{"formula": "Bi₃SbTe₆", "sg": "#8", "case": "nanosheet, 1 layer", "xc": "HSE06@PBE", "remark": "doubtful: the k-points may have missed a band edge, or a crossing of bands", "computed lowest direct bandgap [eV]": 1.629}
{"formula": "K4HfCS6", "sg": "Imm2", "case": "(010) surface, 11.3 Å film", "xc": "LDA", "computed lowest direct bandgap [eV]": 1.921}
{"formula": "(110) zinc-blende cadmium sulfide surface", "case": "10.3 Å film", "xc": "PBEsol", "computed lowest direct bandgap [eV]": 1.532, "measured": "bulk CdS (sphalerite, F-43m): band gap 2.4 eV"}
{"formula": "(001) aluminum nitride surface", "sg": "#225", "case": "10.1 Å film", "xc": "PBEsol", "computed lowest direct bandgap [eV]": 3.413, "measured": "AlN (F-43m): smallest direct gap 5.93 eV (film, spectroscopic ellipsometry)"}
{"formula": "HfS₂Se₂Zr", "sg": "#10", "case": "nanosheet, 2 layers", "xc": "GLLB-SC", "computed lowest direct bandgap [eV]": 1.348}
{"formula": "InGaSSe", "sg": "R3m", "case": "sheet, 2 layers", "xc": "rSCAN", "computed lowest direct bandgap [eV]": 1.586}
{"formula": "LuOF", "sg": "R-3m", "case": "(0001) surface, 18.6 Å film", "xc": "HSE06@PBE", "computed lowest direct bandgap [eV]": 6.603}
{"formula": "(0001) β-silicon nitride surface", "case": "4.4 Å film", "xc": "HSE06@PBE", "computed lowest direct bandgap [eV]": 2.750, "measured": "bulk Si3N4 (γ, spinel, Fd-3m): band gap 5.05 eV"}
{"formula": "(112̄0) CdSSeZn surface", "sg": "#156", "case": "8.1 Å film", "xc": "PBE0@PBE", "computed lowest direct bandgap [eV]": 3.668, "measured": "Cd0.5Zn0.5S0.5Se0.5 (wurtzite, P63mc): band gap 2.43 eV (film, 300 K, optical transmission)"}
{"formula": "O₂PbSn", "sg": "#99", "case": "nanosheet, 3 layers", "xc": "PBE0@PBE", "computed lowest direct bandgap [eV]": 1.681}
{"formula": "akimotoite (magnesium metasilicate)", "case": "(101̄1) face, 8.0 Å film", "xc": "PBE", "computed lowest direct bandgap [eV]": 3.141, "measured": "bulk MgSiO3 (enstatite, Pbca): band gap 8.8 eV (300 K, normal-incidence specular reflectance)"}
{"formula": "BrCdI", "sg": "#156", "case": "nanosheet, 1 layer", "xc": "PBE+D3", "computed lowest direct bandgap [eV]": 2.556}
{"formula": "MgZnO2", "sg": "Pmc21", "case": "(010) surface, 11.4 Å film", "xc": "HSE06@PBE", "computed lowest direct bandgap [eV]": 3.787, "measured": "MgZnO2 (alloy, P63mc): band gap 4.5 eV (film)"}
{"formula": "Hf₂S₆Zr", "sg": "#12", "xc": "HSE06@PBE", "computed lowest direct bandgap [eV]": 1.855}
{"formula": "rhombohedral germanium telluride", "xc": "HSE06@PBE", "computed lowest direct bandgap [eV]": 1.028}
{"formula": "1T-PtS2", "sg": "P-3m1", "case": "sheet, 2 layers", "xc": "HSE06@PBE", "computed lowest direct bandgap [eV]": 1.986}
{"formula": "hafnon (hafnium silicate)", "case": "(110) face, 7.0 Å film", "xc": "PBE0@PBE", "computed lowest direct bandgap [eV]": 6.853}
{"formula": "Sn2S3Se", "sg": "Pm", "case": "sheet, 2 layers", "xc": "HSE06", "computed lowest direct bandgap [eV]": 1.710}
{"formula": "1T-germanium diiodide", "xc": "rSCAN", "computed lowest direct bandgap [eV]": 2.216, "measured": "band gap 2.59 eV (optical measurement)"}
{"formula": "InScNP", "sg": "R3m", "case": "(11-20) surface, 7.5 Å film", "xc": "HSE06", "computed lowest direct bandgap [eV]": 2.024}
{"formula": "(110) gallium phosphide surface", "case": "9.6 Å film", "xc": "HSE06@PBE", "computed lowest direct bandgap [eV]": 2.393, "measured": "bulk GaP (zincblende, F-43m): smallest direct gap 2.78 eV (300 K)"}
{"formula": "lead telluride", "sg": "#225", "xc": "HSE06", "computed lowest direct bandgap [eV]": 1.014, "measured": "smallest direct gap 0.32 eV (rocksalt, 300 K, direct)"}
{"formula": "HfO2", "sg": "Pca21", "xc": "r²SCAN", "computed lowest direct bandgap [eV]": 5.100, "measured": "HfO2 (phase not stated): smallest direct gap 5.9 eV"}
{"formula": "massicot (lead(II) oxide)", "case": "nanosheet, 1 layer", "xc": "WC", "computed lowest direct bandgap [eV]": 2.904, "measured": "bulk PbO (P4/nmm): smallest direct gap 2.84 eV (300 K, optical absorption)"}